KYF2I2 (R3m) | PBE+D3(BJ) (remark: doubtful) | electron effective mass m* 3.68 m0
BaSrZr2O6 (Imm2), uniaxial strain ∥ [001]: +1.2% | rigid-ion Morse (force field) | cell volume per atom 14.6 Å3/atom
LiCaP (P-62m) | PBEsol (remark: doubtful) | static relative permittivity 16.1
2H-SiC, (10-10) biaxial strain, ε = +1.5% | GFN1-xTB (tight binding) | calculated direct band gap 4.085 eV; vs lab value: unstrained SiC (3C, F-43m): smallest direct gap = 5.8 eV (X5v-X1c critical point transition, assigned with band calculation, reflectivity)
rutile GeO2 (P42/mnm), +1.6% uniaxial strain along [100] | PBEsol | calculated direct band gap 1.552 eV; vs lab value: unstrained GeO2 (rutile, P42/mnm): band gap = 4.68 eV (10 K, optical absorption)
FeP (Pnma), on the lattice of FeAs | r2SCAN | magnetic moment 0.00 Bohr magnetons per atom
HfTi2VO8 (P2), +2% uniaxial strain along [010] | PBE | magnetic moment 0.08 Bohr magnetons per atom
ZrTiWSi6 (P2), (001) biaxial strain, ε = +1.5% | PET-OMAD-S (machine-learned potential) | cell volume per atom 14.7 Å3/atom
YSc2In2N5 (R3m), [11-20] axis strained by +1.5%, remaining dimensions unchanged | PBEsol | mh* (harmonic average over directions) 0.413 m0 | elastic strain energy 2.899 meV atom⁻¹ | tension-positive uniaxial stress 5.206 GPa
BiSb3Se4Te2, sheet, -0.8% biaxial strain in its plane | HSE06@PBE | calculated direct band gap 1.652 eV
ScLa2InO6 (R3) | r²SCAN0 | calculated bandgap 6.67 eV
cubic SrHfO3 (Pm-3m) | MACE-MPA-0 (machine-learned potential) | cell volume per atom 14.2 Å3/atom